Calculated properties

1. brownmillerite Ba2In2O5: GGA-PBEsol a-axis length 16.53 angstrom, lattice constant b 6.141 angstrom, cell length c 5.959 angstrom, crystal density 6.417 g/cm^3, average distance from each atom to its closest neighbor 2.210 angstrom, shortest In–neighbor distance in the first coordination shell 2.044 angstrom; vs measured: a = 16.754, b = 6.105, c = 5.973 Å (diffraction, on the paper's own axes)
2. tetragonal AsF5 (space group #87), -1.6% biaxial strain parallel to (001): PBE+D3(BJ) (remark: doubtful) a-axis length 6.430 angstrom
3. YFe2Si2 (space group I4/mmm), +1% biaxial strain in the (001) plane: GGA-PBEsol a-axis length 3.958 angstrom, cell length c 9.396 angstrom, crystal density 5.793 g/cm^3, average distance from each atom to its closest neighbor 2.420 angstrom, shortest Fe–neighbor distance in the first coordination shell 2.258 angstrom, longest Fe–neighbour distance in the first coordination sphere 2.258 angstrom; vs measured: unstrained YFe2Si2 (I4/mmm): a = 3.923, c = 9.951 Å (powder X-ray diffraction)
4. CsLaS2 (space group R-3m), +2% biaxial strain in the (0001) plane: GGA-PBEsol a-axis length 4.368 angstrom, cell length c 23.42 angstrom, crystal density 4.323 g/cm^3, average distance from each atom to its closest neighbor 3.063 angstrom, shortest Cs–neighbor distance in the first coordination shell 3.516 angstrom, longest Cs–neighbour distance in the first coordination sphere 3.516 angstrom; vs measured: unstrained CsLaS2 (α-NaFeO2 type, R-3m): a = 4.306, c = 24.08 Å (X-ray diffraction)
5. Na3As-type Rb3As (space group P63/mmc), +2% biaxial strain in the (0001) plane: GGA-PBE a-axis length 6.297 angstrom, cell length c 10.82 angstrom, crystal density 2.961 g/cm^3, average distance from each atom to its closest neighbor 3.561 angstrom, shortest Rb–neighbor distance in the first coordination shell 3.536 angstrom, longest Rb–neighbour distance in the first coordination sphere 4.091 angstrom; vs measured: unstrained Rb3As (Na3As type, P63/mmc): a = 6.057, c = 10.73 Å
6. InN: GGA-PBEsol a-axis length 3.539 angstrom, cell length c 5.716 angstrom, crystal density 6.902 g/cm^3, average distance from each atom to its closest neighbor 2.157 angstrom, shortest In–neighbor distance in the first coordination shell 2.157 angstrom, longest In–neighbour distance in the first coordination sphere 2.166 angstrom; vs measured: a = 3.54 Å (wurtzite, 298 K), density 6.88 g/cm³
7. monoclinic Fe5Ni (space group #12), uniaxially strained by +2.4% along [010]: GGA-PBEsol a-axis length 8.769 angstrom, lattice constant b 2.908 angstrom, cell length c 5.518 angstrom, crystal density 8.410 g/cm^3, average distance from each atom to its closest neighbor 2.433 angstrom, shortest Fe–neighbor distance in the first coordination shell 2.431 angstrom
8. tetragonal Cr2ScSi3 (space group #139): GGA-PBE a-axis length 3.686 angstrom, cell length c 26.68 angstrom
9. hexagonal In9KNi2 (space group #191): GGA-PBE a-axis length 8.874 angstrom, cell length c 4.376 angstrom; vs measured: a = 8.791, c = 4.238 Å (293 K, diffraction)
10. HfPtSSe3, two-dimensional crystal: GGA-PBEsol a-axis length 3.657 angstrom, lattice constant b 6.014 angstrom, average distance from each atom to its closest neighbor 2.498 angstrom, separation of the outermost nuclei along the surface normal 3.281 angstrom, shortest S–neighbor distance in the first coordination shell 2.475 angstrom, longest S–neighbour distance in the first coordination sphere 2.480 angstrom
11. MgSnCd2O4 (space group C2/m), at 12 GPa: r²SCAN a-axis length 10.69 angstrom, lattice constant b 3.191 angstrom, cell length c 5.764 angstrom, crystal density 7.448 g/cm^3, average distance from each atom to its closest neighbor 2.199 angstrom
12. La2AuGe3Si3 (space group Amm2), at 2 GPa: GGA-PBEsol a-axis length 4.131 angstrom, lattice constant b 4.020 angstrom, cell length c 22.27 angstrom, crystal density 6.977 g/cm^3, average distance from each atom to its closest neighbor 2.564 angstrom, shortest Si–neighbor distance in the first coordination shell 2.382 angstrom
13. hexagonal Al3As3Mn6Zr (space group #187), +1.5% biaxial strain parallel to (0001): GGA-PBEsol a-axis length 5.073 angstrom, cell length c 8.223 angstrom, crystal density 6.583 g/cm^3, average distance from each atom to its closest neighbor 2.540 angstrom, shortest As–neighbor distance in the first coordination shell 2.497 angstrom, longest As–neighbour distance in the first coordination sphere 2.826 angstrom
14. orthorhombic B4V3 (space group #71), +1% biaxial strain parallel to (010): r²SCAN a-axis length 3.000 angstrom, lattice constant b 3.012 angstrom, cell length c 13.29 angstrom, crystal density 5.421 g/cm^3, average distance from each atom to its closest neighbor 1.965 angstrom, shortest B–neighbor distance in the first coordination shell 1.741 angstrom; vs measured: B4V3 (Immm): a = 2.982, b = 3.06, c = 13.225 Å (295 K, diffraction, on the paper's own axes); unstrained B4V3 (orthorhombic, Immm): density 5.43 g/cm³ (theoretical (X-ray) density)
15. tetragonal ordered In0.5Al0.5Sb (space group #115): r²SCAN a-axis length 4.499 angstrom, cell length c 6.368 angstrom, crystal density 4.965 g/cm^3, average distance from each atom to its closest neighbor 2.726 angstrom, shortest In–neighbor distance in the first coordination shell 2.819 angstrom, longest In–neighbour distance in the first coordination sphere 2.819 angstrom
16. orthorhombic MnSb2SrZn (space group #62): GGA-PBE a-axis length 10.65 angstrom, lattice constant b 4.403 angstrom, cell length c 11.46 angstrom
17. orthorhombic LaNbO6Pb2 (space group #25): GGA-PBEsol a-axis length 3.957 angstrom, lattice constant b 7.949 angstrom, cell length c 5.453 angstrom, crystal density 7.185 g/cm^3, average distance from each atom to its closest neighbor 2.078 angstrom, shortest Pb–neighbor distance in the first coordination shell 2.297 angstrom
18. NaLi7O4 (space group P-43m): GGA-PBE a-axis length 4.782 angstrom, crystal density 2.058 g/cm^3, average distance from each atom to its closest neighbor 2.039 angstrom, shortest Na–neighbor distance in the first coordination shell 2.169 angstrom, longest Na–neighbour distance in the first coordination sphere 2.391 angstrom
19. trigonal ordered Ga0.5Al0.5BN2 (space group #156), -1.5% biaxial strain parallel to (0001): GGA-PBEsol a-axis length 2.813 angstrom, cell length c 19.03 angstrom, crystal density 4.441 g/cm^3, average distance from each atom to its closest neighbor 1.668 angstrom, shortest Al–neighbor distance in the first coordination shell 1.791 angstrom, longest Al–neighbour distance in the first coordination sphere 1.890 angstrom
20. orthorhombic BaGe (space group #63): GGA-PBE a-axis length 5.076 angstrom, lattice constant b 12.17 angstrom, cell length c 4.340 angstrom, crystal density 5.200 g/cm^3, average distance from each atom to its closest neighbor 3.066 angstrom; vs measured: a = 5.062, b = 11.954, c = 4.301 Å (X-ray diffraction, on the paper's own axes)
21. trigonal ordered Sn0.75Ge0.25SSe (space group #164): r2SCAN+D3(BJ) a-axis length 3.686 angstrom, cell length c 24.16 angstrom, crystal density 5.098 g/cm^3, average distance from each atom to its closest neighbor 2.598 angstrom
22. cubic Ba4O12PbZr3 (space group #229): DFT-LDA a-axis length 8.359 angstrom, crystal density 6.950 g/cm^3, average distance from each atom to its closest neighbor 2.246 angstrom
23. trigonal MgO3Zn2 (space group #156), +0.75% biaxial strain parallel to (0001): r²SCAN a-axis length 3.277 angstrom, cell length c 15.38 angstrom, crystal density 4.712 g/cm^3, average distance from each atom to its closest neighbor 1.978 angstrom, shortest Mg–neighbor distance in the first coordination shell 1.966 angstrom, longest Mg–neighbour distance in the first coordination sphere 1.981 angstrom
24. O2Ti(B) (space group #12): GGA-PBEsol a-axis length 12.18 angstrom, lattice constant b 3.734 angstrom, cell length c 6.537 angstrom, crystal density 3.732 g/cm^3, average distance from each atom to its closest neighbor 1.852 angstrom, conventional unit cell angle β 107.0 °; vs measured: a = 12.197, b = 3.754, c = 6.535 Å (on the paper's own axes), density 3.73 g/cm³ (TiO2(B), monoclinic)
25. monoclinic AsSb3 (space group #8), -1% biaxial strain parallel to (100): rVV10 a-axis length 12.21 angstrom, lattice constant b 4.185 angstrom, cell length c 4.817 angstrom, crystal density 5.945 g/cm^3, average distance from each atom to its closest neighbor 2.776 angstrom, shortest As–neighbor distance in the first coordination shell 2.711 angstrom
26. tetragonal ClF2V (space group #123), +1.5% biaxial strain parallel to (110): GGA-PBE a-axis length 3.893 angstrom, cell length c 4.848 angstrom, crystal density 2.812 g/cm^3, average distance from each atom to its closest neighbor 2.066 angstrom, shortest Cl–neighbor distance in the first coordination shell 2.424 angstrom, longest Cl–neighbour distance in the first coordination sphere 2.424 angstrom
27. Cd2BiTaO6 (space group R-3), -2% biaxial strain in the (0001) plane: GGA-PBE a-axis length 5.704 angstrom, cell length c 14.84 angstrom, crystal density 8.468 g/cm^3, average distance from each atom to its closest neighbor 2.078 angstrom, shortest Bi–neighbor distance in the first coordination shell 2.356 angstrom, longest Bi–neighbour distance in the first coordination sphere 2.356 angstrom
28. orthorhombic ordered Ti0.5Hf0.5O2 (space group #65), -1.6% biaxial strain parallel to (001): GGA-PBEsol a-axis length 6.516 angstrom, lattice constant b 6.569 angstrom, cell length c 3.128 angstrom, crystal density 7.203 g/cm^3, average distance from each atom to its closest neighbor 1.967 angstrom, shortest O–neighbor distance in the first coordination shell 1.924 angstrom; vs measured: unstrained Ti0.5Hf0.5O2 (Pbcn): density 7.21 g/cm³
29. trigonal AlO3Y (space group #156), -1% biaxial strain parallel to (0001): GGA-PBEsol a-axis length 3.283 angstrom, cell length c 6.306 angstrom, crystal density 4.623 g/cm^3, average distance from each atom to its closest neighbor 1.956 angstrom, shortest Al–neighbor distance in the first coordination shell 1.778 angstrom, longest Al–neighbour distance in the first coordination sphere 1.908 angstrom; vs measured: unstrained AlO3Y (orthorhombic perovskite, Pnma): density 5.35 g/cm³
30. tetragonal F6VZr (space group #139): GGA-PBEsol a-axis length 5.714 angstrom, cell length c 8.077 angstrom, crystal density 3.225 g/cm^3, average distance from each atom to its closest neighbor 2.019 angstrom
31. trigonal CGeSi2 (space group #156): DFT-LDA a-axis length 3.397 angstrom, cell length c 5.880 angstrom, crystal density 3.979 g/cm^3, average distance from each atom to its closest neighbor 2.019 angstrom
32. trigonal ordered Cd0.5Hg0.5S (space group #156): GGA-PBE a-axis length 4.219 angstrom, cell length c 6.866 angstrom, crystal density 5.916 g/cm^3, average distance from each atom to its closest neighbor 2.576 angstrom